Calculated properties

When AuBaC₆ (R3m, No. 160) is calculated with r2SCAN+rVV10, the total magnetic moment per atom is 0.00 Bohr magnetons per atom.
We ran r2SCAN+rVV10 on GdO (P-3m1, No. 164) and found that its density is 8.20 g cm⁻³, its decomposition energy (negative if stable) is 39 meV/atom, its cohesive energy per atom is 6.67 eV atom⁻¹ and its N(EF) is 0.13 per eV per atom.
When TaBe₃N₃ (0001) (P-6m2, No. 187) is calculated with r²SCAN (remark: may be polar), the specific surface energy is 2.75 J m-2.
When Al₁₀Rb₁₁Si₁₀ (I4/m, No. 87) is calculated with r2SCAN+rVV10, the density is 2.07 g cm⁻³, the decomposition energy (negative if stable) is 38 meV/atom, the cohesive energy per atom is 3.14 eV atom⁻¹ and the N(EF) is 0.19 per eV per atom.
We ran r²SCAN on NiLaSi₂ (150) (Cmcm, No. 63) (no spin) and found that its specific surface energy is 1.35 J m-2.
When InLa₄RbSb₂Te₂ (10-17) (R-3m, No. 166) is calculated with r2SCAN+rVV10, the specific surface energy is 0.58 J m-2.
We ran r²SCAN on SmOCl (P4/nmm) and found that its formation energy per atom is -3.43 eV atom⁻¹. Experimentally, it has a formation enthalpy of -994.9 kJ/mol, or -3.437 eV/atom (powder, average of published experimental values).
When BiBa₂O (I4/mcm, No. 140) is calculated with r2SCAN+rVV10, the formation energy per atom is -2.02 eV atom⁻¹.
We ran r2SCAN+rVV10 on Fr3K2CuSb2 (R-3m) and found that its total magnetic moment per atom is 0.00 Bohr magnetons per atom.
When OsSeS (P2₁3, No. 198) is calculated with HSE06, the total magnetic moment per atom is 0.00 Bohr magnetons per atom.
We ran HSE06 on Nd2ThO4Te (P4/mmm) and found that its density is 7.96 g cm⁻³ and its decomposition energy (negative if stable) is 8 meV/atom.
We ran r²SCAN on Ba₂AgO₅P (Pbcm, No. 57) and found that its volume per atom is 17.2 A^3/atom.
When Cr₄KS₈ (R-3m, No. 166) is calculated with r²SCAN (remark: the magnetic order is undecided), the total magnetic moment per atom is 0.00 Bohr magnetons per atom.
We ran r2SCAN+rVV10 on Mg₂ThKP₂N (P4/nmm, No. 129) and found that its shear elastic modulus is 31 GPa and its Young's modulus is 78 GPa.
When Al₁₆InCu₈Ag₇S₃₂ (Cm, No. 8) is calculated with r2SCANh, the formation energy per atom is -0.92 eV atom⁻¹.
When MoSeS (P-3m1) is calculated with DD-r2SCANH with spin-orbit coupling, the Eg^dir − Eg (DD-r2SCANH) is 0.69 eV.